Calculated properties

Ag3 Bi1 Se4 [No. 215]
functional: r2SCAN
crystallographic density D_x: 6.227 g/cm^3
average distance from each atom to its closest neighbor: 2.626 Å
a-axis length: 6.094 Å
average Bi-site bond length (4 nearest neighbors): 2.719 Å

LaFeGe3 [I4mm]
functional: r2SCAN
crystallographic density D_x: 7.298 g/cm^3
average distance from each atom to its closest neighbor: 2.468 Å
a-axis length: 4.340 Å
unit-cell edge length c: 9.969 Å
average Fe-site bond length (5 nearest neighbors): 2.330 Å
measured: a = 4.368 Å (single crystal, 300 K, single-crystal X-ray diffraction)

Ge1 Pb1 [No. 156]
functional: PBEsol
crystallographic density D_x: 7.376 g/cm^3
average distance from each atom to its closest neighbor: 2.666 Å
a-axis length: 4.447 Å
unit-cell edge length c: 14.71 Å
average Pb-site bond length (4 nearest neighbors): 2.768 Å

Ta2RhNiCu2Al2 [P-4m2]
functional: r2SCAN
crystallographic density D_x: 10.50 g/cm^3
average distance from each atom to its closest neighbor: 2.612 Å
a-axis length: 4.281 Å
unit-cell edge length c: 6.080 Å
average Ta-site bond length (14 nearest neighbors): 2.800 Å

Cs3 F2 I1 [No. 164]
functional: HSE06
crystallographic density D_x: 4.338 g/cm^3
average distance from each atom to its closest neighbor: 3.218 Å
a-axis length: 4.604 Å
unit-cell edge length c: 11.75 Å
average F-site bond length (6 nearest neighbors): 3.113 Å

Ca1 Mg2 Te3 [No. 63]
functional: r2SCAN
crystallographic density D_x: 3.800 g/cm^3
average distance from each atom to its closest neighbor: 2.853 Å
a-axis length: 15.06 Å
b-axis lattice constant: 8.741 Å
unit-cell edge length c: 6.258 Å
average distance from Mg to its 4 nearest neighbors: 2.896 Å

As2 Ba1 Hf1 O8 [No. 12]
functional: HSE06
crystallographic density D_x: 5.076 g/cm^3
average distance from each atom to its closest neighbor: 1.794 Å
a-axis length: 8.735 Å
b-axis lattice constant: 5.565 Å
unit-cell edge length c: 7.999 Å
conventional unit cell angle β: 92.61 deg

K2AlInTe4 [I-42m]
functional: r2SCAN
crystallographic density D_x: 4.454 g/cm^3
average distance from each atom to its closest neighbor: 2.916 Å
a-axis length: 8.698 Å
unit-cell edge length c: 7.199 Å
average In-site bond length (4 nearest neighbors): 2.822 Å

Ag1 Au1 In1 Sn3 [No. 25]
functional: r2SCAN
crystallographic density D_x: 8.610 g/cm^3
average distance from each atom to its closest neighbor: 2.891 Å
average distance from In to its 4 nearest neighbors: 2.890 Å
average distance from Sn to its 4 nearest neighbors: 2.898 Å

ZnTe [F-43m], +1.2% uniaxial strain along [001]
functional: r2SCAN
crystallographic density D_x: 5.593 g/cm^3
average distance from each atom to its closest neighbor: 2.650 Å
d_min(Te–first shell): 2.650 Å
maximum distance from Te to its first-shell neighbors: 2.650 Å
average strain perpendicular to the loading direction: -0.419 %
measured: unstrained ZnTe (zincblende, F-43m): density = 5.72 g/cm³ (300 K)

LuAP [No. 74]
functional: r2SCAN
crystallographic density D_x: 8.368 g/cm^3
average distance from each atom to its closest neighbor: 1.945 Å
a-axis length: 5.167 Å
b-axis lattice constant: 7.413 Å
unit-cell edge length c: 5.179 Å
average Lu-site bond length (5 nearest neighbors): 2.252 Å
measured: LuAlO3 (perovskite, Pnma): density = 8.34 g/cm³ (single crystal)

Pd7 Zn1 [No. 139]
functional: r2SCAN
crystallographic density D_x: 11.44 g/cm^3
average distance from each atom to its closest neighbor: 2.725 Å
a-axis length: 3.879 Å
unit-cell edge length c: 15.63 Å
average Zn-site bond length (12 nearest neighbors): 2.727 Å